Task: estimate the GGA-PBEsol result for delta-HAlO₂ (space group No. 31) (+3% biaxial strain in the (001) plane).
Answer: theoretical energy gap 5.39 eV

Q: What does PBE0@PBE give for Zn₃BeSe₄ (space group No. 215)?
A: The theoretical energy gap is 3.70 eV.

Task: estimate the HSE06@PBE result for cubic potassium tantalum oxide.
Answer: theoretical energy gap 3.95 eV
In experiments on it, the band gap is 3.5 eV (perovskite).

Q: What does GLLB-SC give for rocksalt strontium monoxide (+1.5% biaxial strain in the (001) plane)?
A: The theoretical energy gap is 6.81 eV.
When unstrained SrO (Fm-3m) is measured, the band gap is 5.8 eV.

Q: What does GW (G0W0@LDA) give for B3 beryllium telluride?
A: The theoretical energy gap is 2.75 eV.
When it is measured, the band gap is 2.8 eV (zinc blende, 300 K, indirect, optical reflection).

Task: estimate the GGA-PBE result for GaBP₂ (space group No. 115).
Answer: theoretical energy gap 0.37 eV

Task: estimate the rSCAN result for zincblende beryllium monosulfide (space group No. 216) (+0.5% uniaxial strain along [110]).
Answer: theoretical energy gap 3.54 eV
Measurements on unstrained BeS (F-43m) find a band gap of 5.5 eV.

Q: What does PBE+D3(BJ) give for cubic BAs (space group F-43m)?
A: The theoretical energy gap is 1.23 eV.
When BAs (F-43m) is measured, the band gap is 1.82 eV (cubic (zinc blende), single crystal, 300 K, UV-visible absorption).

Q: What does MS2 give for NbTa₃C₂ (space group No. 156)?
A: The theoretical energy gap is 0.00 eV.

Task: estimate the GW (G0W0@PBEsol) result for gallium monophosphide (GaP).
Answer: theoretical energy gap 2.05 eV
When it is measured, the band gap is 2.3 eV (zincblende, 300 K).

Task: estimate the GW (G0W0@PBE) result for Mg₂BaSb₂ (space group No. 164) (at 3 GPa).
Answer: theoretical energy gap 1.28 eV

Task: estimate the LDA (VWN) result for NaCl-type yttrium monosulphide (at 1 GPa).
Answer: theoretical energy gap 0.00 eV
In the lab, YS (Fm-3m) at ambient pressure shows a band gap of 0 eV (a metal, no gap).

Q: What does PBE0 give for AlH3 (space group R-3c) (+2% biaxial strain in the (10-10) plane)?
A: The theoretical energy gap is 4.11 eV.
As measured, unstrained AlH3 (R-3c) has an optical gap of 3.72 eV (powder, UV-vis diffuse reflectance absorption edge).

Task: estimate the HSE06@PBE result for calcite calcium carbonate.
Answer: theoretical energy gap 7.24 eV

Task: estimate the GGA-PBEsol result for RuSe2 (space group Pnnm).
Answer: theoretical energy gap 0.64 eV
Experiment gives RuSe2 (Pa-3) a band gap of 0.76 eV (single crystal, optical absorption).

Q: What does HSE give for rock-salt SrSe (space group Fm-3m) (-1.2% biaxial strain in the (001) plane)?
A: The theoretical energy gap is 2.97 eV.
In the lab, unstrained SrSe (NaCl type, Fm-3m) shows an optical gap of 3.73 eV (300 K, absorption edge).

Q: What does GFN1-xTB (tight binding) give for 2H graphite (carbon) (-1.2% biaxial strain in the (0001) plane)?
A: The theoretical energy gap is 0.00 eV.
As measured, unstrained C (graphite, P63/mmc) has a band gap of 0.0 eV (0 K).

Q: What does GGA-PBE give for TiWRuIr (space group P4mm)?
A: The theoretical energy gap is 0.00 eV.

Q: What does HSE give for wurtzite cadmium(II) selenide (space group No. 186)?
A: The theoretical energy gap is 1.31 eV.
In the lab, CdSe (P63mc) shows a band gap of 1.7 eV (bulk).

Task: estimate the GGA-PBEsol result for B3 zinc monoxide (-3% biaxial strain in the (111) plane).
Answer: theoretical energy gap 0.60 eV
As measured, unstrained ZnO (zinc blende, F-43m) has a band gap of 3.27 eV.

Task: estimate the HSE06@PBE result for Ga2AlAs3 (space group I-4m2) (on the lattice of Ga2AlP3).
Answer: theoretical energy gap 1.83 eV

Task: estimate the LDA result for zircon-type lutetium(III) phosphate (space group No. 141).
Answer: theoretical energy gap 6.13 eV
Measurements on LuPO4 (I41/amd) find a band gap of 8.27 eV (approximate value).

Q: What does GGA-PBEsol give for Ca₃SrS₄ (space group No. 221)?
A: The theoretical energy gap is 2.19 eV.

Q: What does HSE06@PBE give for PbCaSe₂ (space group No. 123)?
A: The theoretical energy gap is 0.81 eV.